First-principles data

DFT-LDA run on Ga2Se3 in I41md, neutral Se-on-Ga antisite, 40-atom cell (remark: doubtful) finished: calculated widest gap in the density of states around EF = 0.454 eV; vs measured: undoped Ga2Se3 (phase not stated): band gap = 1.98 eV
DD-r²SCANH run on hexagonal TeZn in P6_3mc, point defect Bi_Zn, substitution level 1/18 finished: calculated widest gap in the density of states around EF = 1.274 eV, total spin moment per cell = 1 Bohr magnetons, maximum site-projected spin moment = 0.263 Bohr magnetons; vs measured: TeZn (P63mc): band gap = 2.3 eV (nanostructure, micro-photoluminescence of single nanowires at room temperature)
DFT (PBEsol) run on wolframite-type MgMoO4 in P2/c, Re substituting for Mg, 1 in 4 finished: calculated widest gap in the density of states around EF = 1.739 eV, calculated electronic gap between occupied and empty levels = 0.000 eV; vs measured: MgMoO4 (C2/m): optical gap = 4.97 eV (the energy at which the edge's Urbach tails converge, from 100 to 500 K, by optical absorption, on a single crystal)
HSE12 run on AlO6Y3 in Cmc2_1 finished: calculated widest gap in the density of states around EF = 6.603 eV, calculated electronic gap between occupied and empty levels = 6.603 eV